Formula & Space group & System & experimental value & Theory & Remark & Result \\
\hline
TaVSn2Se8 & P-1 & - & - & PBEsol+SOC & - & density of states within about 0.4 eV of the Fermi level 0.460 states/eV per atom; largest spin moment on one atom 1.397 μB; largest orbital moment on one atom, in size 0.025 μB \\
Ta2MnOs & P4/mmm & - & - & PET-OMat-S (machine-learned potential) & - & shear modulus (Hill average) 85.48 GPa; Young's modulus (Hill average) 230.5 GPa; elastic constant C11 357.8 GPa; elastic constant C12 186.0 GPa; elastic constant C13 208.8 GPa; elastic constant C33 354.6 GPa \\
Sr2LaRuO6 & P4/mmm & - & - & r²SCAN & - & density 5.422 g/cm³; mean distance to the nearest neighbour 2.196 Å; lattice constant a 4.267 Å; lattice constant c 8.598 Å; mean distance from the La site to its 6 nearest neighbours 2.227 Å \\
As2S3 & P-1 & - & As2S3 (amorphous): optical gap 2.22 eV & PBE0 & - & computed band gap 3.53 eV \\
D03 Fe3Ge & - & - & - & PBEsol & - & bulk modulus 222 GPa \\
Co2B & I4/mcm & +2.4% (001) biaxial strain & unstrained Co2B (I4/mcm): ordered moment 0.81 μB (single crystal, for Co, magnetometry) & HSE06 & - & density of states within about 0.2 eV of the Fermi level 0.287 states/eV per atom; spin polarisation near the Fermi level -18.24 %; largest spin moment on one atom 1.791 μB \\
ordered LaNiSn0.5Si0.5C & P4mm & - & - & PBEsol & - & volume 17.1 Å³/atom \\
TiScBr6 & R-3 & - & - & PET-OMat-S (machine-learned potential) & - & lowest optical phonon at the zone centre (negative if imaginary) 59.59 cm⁻¹ \\
Fe8Rh3Pd2Ni3 & Amm2 & - & - & r²SCAN & doubtful: it relaxed to a cell whose proportions differ from the given one's by over 8% & formation energy -0.10 eV/atom \\
Ca3ScPt4 & P4/mmm & - & - & SevenNet-0 (machine-learned potential) & - & lowest optical phonon at the zone centre (negative if imaginary) 32.45 cm⁻¹ \\
CaLaCu2Pb2 & P-3m1 & - & - & HSE06 & - & formation energy -0.47 eV/atom \\
Y2Pd6Al & C2/m & - & - & r²SCAN & - & formation energy -0.90 eV/atom \\
Cd2Zn4S5Te & P3 & -4.5% (0001) biaxial strain & - & LAK & - & computed band gap 2.36 eV \\
Sc2BiS & R-3m & - & - & HSE06 & - & bulk modulus 82 GPa \\
CaNaAuGeS4 & C2 & -1.5% biaxial strain in the (010) plane & - & MACE-MPA-0 (machine-learned potential) & - & volume 23.9 Å³/atom \\
H3Se2 & P1 & - & - & HSE06+D3(BJ) & doubtful & hole mass (harmonic mean over directions) 1.998 m_e \\
Sr2Ni2As2N & C2/m & +2% [001] uniaxial strain & - & HSE06 & - & density of states within about 0.2 eV of the Fermi level 0.430 states/eV per atom \\
GaAl2P3 & Cc & - & - & GFN1-xTB (tight binding) & - & volume 21.8 Å³/atom \\
GdBi2O4Cl & P4/mmm & -2% (001) biaxial strain & - & PBEsol & - & lowest optical phonon at the zone centre (negative if imaginary) 59.04 cm⁻¹ \\
SnZn4Se5 & I4/mmm & at 5 GPa & - & r²SCAN & - & computed band gap 0.00 eV \\
NaBa2O6I & Fm-3m & - & - & BEEF-vdW & - & shear modulus (Hill average) 47.68 GPa; Young's modulus (Hill average) 118.1 GPa; elastic constant C11 139.1 GPa; elastic constant C12 43.32 GPa; elastic constant C44 47.56 GPa \\
TiNi2Al & P4/mmm & - & TiNi2Al (Heusler, Fm-3m): band gap 0 eV (a metal, no gap) & LDA & - & computed band gap 0.00 eV \\
ZrB2C & R-3m & - & - & PBEsol & - & bulk modulus 216 GPa \\
TaTi2Se6 & C2/m & - & - & PBEsol & - & density of states within about 0.2 eV of the Fermi level 0.432 states/eV per atom \\
BaZrTi2O7 & C2 & - & - & optB86b-vdW & doubtful & hole mass (harmonic mean over directions) 3.288 m_e \\
CaTiPb2O6 & P4mm & - & - & SCAN & - & volume 14.0 Å³/atom \\
Rb2LaReN4 & I-4 & - & - & PET-OMat-S (machine-learned potential) & doubtful: it relaxed to a cell whose proportions differ from the given one's by over 8%; without LO-TO splitting & highest zone-center phonon 951 cm-1 \\
CuFeBr2I2 & P1 & -1% biaxial strain in the (001) plane & - & PBEsol & - & volume 30.9 Å³/atom \\
RbKZnSe & F-43m & - & - & r²SCAN & - & elastic constant C44 12.44 GPa; Poisson's ratio (Hill average) 0.269; longitudinal speed of sound in a polycrystal 3.004 km/s; transverse speed of sound in a polycrystal 1.690 km/s; elastic Debye temperature 175.4 K \\
Nb2PtAl3 & R-3m & - & - & r2SCAN+SOC & - & formation energy -0.74 eV/atom \\
alpha-Sr2VO4 & I4/mmm & - & - & r²SCAN & - & magnetic moment 0.14 μB/atom \\
FeGe2 & P4/mmm & spins alternating (001) planes & FeGe2 (I4/mcm): ordered moment 1.2 μB (for Fe) & HSE06 & - & largest spin moment on one atom 2.179 μB \\